Simulation summary

In experiments on ScBO3 (R-3c), the bulk modulus is 166 GPa (synchrotron powder XRD in a diamond anvil cell at room temperature). DFT (PBE) gives calcite-type scandium borate an incompressibility of 160 GPa.
DFT (PBE) gives Pb2GaSbO6 (space group P4/mmm) (-2% equibiaxial strain in (100)) a strain energy of 9.964 meV atom⁻¹ and an average in-plane stress (tensile positive) of -6.112 GPa.
DFT (r2SCAN) gives NaMn4O8 (space group C2/m) a largest local spin magnetic moment μ_spin of 3.750 Bohr magnetons.
LAK predicts that RuCu2 (space group Fm-3m) (remark: doubtful) has an average vF of 3.347 10⁵ m/s.
DFT (PBEsol) gives ordered Ge0.5Si2.5N4 (space group Pm) (+3% equibiaxial strain in (010)) a strain energy of 30.93 meV atom⁻¹ and an average in-plane stress (tensile positive) of 14.82 GPa.
SevenNet-l3i5 (machine-learned potential) predicts that Ti3Mo3Al2C4 (space group P-3m1) has a lowest optical phonon frequency at Γ (imaginary shown as negative) of 47.83 1/cm.
DFT (PBE) predicts that Co3Sn2S2 (space group R-3m) (-0.5% equibiaxial strain in (0001)) has a lattice strain perpendicular to the (0001) planes of 0.300 %.
DFT-LDA gives hexagonal gallium telluride (space group P63/mmc) a density of electronic states g(E) within roughly 0.2 eV on either side of the Fermi level of 0.019 states/eV per atom.
DFT-LDA gives Hf2SSe2Te (space group Cm) (-1.2% uniaxial strain parallel to [001]) a density of electronic states g(E) within roughly 0.4 eV on either side of the Fermi level of 0.162 states/eV per atom.
DFT (PBEsol) predicts that Hf5C4N (space group R-3m) (+2.4% biaxial strain in the (0001) plane) has a density of electronic states g(E) within roughly 0.2 eV on either side of the Fermi level of 0.151 states/eV per atom and an average in-plane stress (tensile positive) of 12.61 GPa.
PET-OMat-S (machine-learned potential) predicts that RuPt2NiSi2 (space group R-3m) has an elastic modulus C11 of 143.1 GPa, an elastic modulus C12 of 145.6 GPa, an elastic modulus C13 of 145.7 GPa, an elastic modulus C33 of 253.2 GPa and an elastic modulus C44 of 82.99 GPa.
rev-vdW-DF2 gives ordered GeS0.25Se0.75 (space group P21) (+2.4% uniaxial strain parallel to [010]) a d_max from Ge to its first coordination shell of 2.610 Å and a mean strain normal to the load axis of -0.624 %.
DFT (PBEsol) predicts that Na2PtH4 (space group I4/mmm) (-1.5% equibiaxial strain in (100)) has an electron band mass of 0.53 m_e.
DFT (r2SCAN) predicts that CoNiIn2 (space group P4/mmm) (+2% equibiaxial strain in (100)) has a calculated energy gap of 0.0 eV.
DFT (PBE) gives NbPtSe4 (space group P2/m) (remark: doubtful: it includes the strain energy of another functional's geometry) a ΔHf of -0.4 eV atom⁻¹.
DFT (PBE) gives HfZr2TiSi4 (space group Pm) a cell volume per atom of 17 A^3/atom.
SevenNet-l3i5 (machine-learned potential) predicts that WPt2Te6 (space group C2/m) has a Hill-averaged shear modulus GH of 9.00 GPa, a Hill-averaged Young's modulus of 23.23 GPa, a Poisson's ratio (Voigt–Reuss–Hill average) of 0.290, a longitudinal sound speed in the polycrystalline material of 1.828 km s⁻¹, a transverse sound velocity vt of the polycrystalline aggregate of 0.994 km s⁻¹ and a Debye temperature (elastic) of 109.9 K.
DFT (r2SCAN) gives TaCo (space group P-6m2) (remark: doubtful) a net spin moment of 0.7 μ_B/atom.
PBE0 predicts that InSc2N3 (space group Immm) (in the unit cell of YSc2N3) has a calculated lowest direct band-gap energy E_dir of 3.541 eV.
DFT (PBEsol) gives Al4P2AsSb (space group Pmm2) (remark: without LO-TO splitting) a maximum zone-center phonon frequency (no LO-TO splitting) of 400 1/cm.
Experimentally, ScTe (P63/mmc) has a = 4.12, c = 6.748 Å (NiAs type) and a density of 5.65 g/cm³ (hexagonal, 298 K). DFT (PBEsol) gives NiAs-type scandium monotelluride (space group P63/mmc) a cell length a of 4.042 Å, a c of 6.939 Å, a density of 5.836 g/cm3, an average nearest-neighbor distance of 2.908 Å, a minimum first-shell coordination distance d_min of Te of 2.908 Å and a d_max from Te to its first coordination shell of 2.908 Å.
When CuI (F-43m) is measured, the volume is 27.74 Å³/atom (diffraction). PBE+D3 gives γ-copper(I) iodide a cell volume per atom of 28 A^3/atom.
Measurements on PbTiO3 (P4mm) at ambient pressure find a volume of 12.62 Å³/atom (298 K, diffraction). DFT (PBE) predicts that cubic PbTiO3 (space group Pm-3m) (at 8 GPa) has a cell volume per atom of 12 A^3/atom.
revPBE predicts that Co3Pd3In2Bi2 (space group Pmm2) has a density of electronic states g(E) within roughly 0.2 eV on either side of the Fermi level of 0.746 states/eV per atom, a spin polarisation of the electronic states near the Fermi level of -27.84 % and a largest local spin magnetic moment μ_spin of 1.385 Bohr magnetons.
DFT (PBEsol) predicts that Cs2GeSnI6 (space group P4/m) has a cell volume per atom of 43 A^3/atom.
WC predicts that LiNbS3 (space group R-3) (-1.5% uniaxial strain along [1-100]) (remark: doubtful) has an electron band mass of 0.84 m_e.
DFT (PBEsol) predicts that IrPtSi4 (space group R-3m) (pressure: 2 GPa) has a cell length a of 4.022 Å, a c of 19.77 Å, a density of 8.989 g/cm3, an average nearest-neighbor distance of 2.445 Å and a mean distance between the platinum site and the 8 closest atoms of 2.485 Å.
PBE+D3 predicts that HgZnSeTe (space group Pmm2) (remark: without LO-TO splitting) has a maximum zone-center phonon frequency (no LO-TO splitting) of 184 1/cm.
LAK gives MnFeGe (space group P63/mmc) (+0.5% biaxial strain in the (0001) plane) a calculated energy gap of 0.0 eV.
DFT (r2SCAN) predicts that SiO2 (space group P6222) (+0.5% uniaxial strain along [0001]) has a strain energy of 0.110 meV atom⁻¹ and a tension-positive uniaxial stress of 0.533 GPa.
GW (G₀W₀@PBEsol) predicts that MgAlSe2I (space group P2/m) (strained +3.6% in shear between [001] and [010]) has a calculated lowest direct band-gap energy E_dir of 2.447 eV.
PET-OMAD-S (machine-learned potential) gives GeSiP2 (space group P3m1) (remark: doubtful: it includes the strain energy of another functional's geometry) a ΔHf of 0.0 eV atom⁻¹.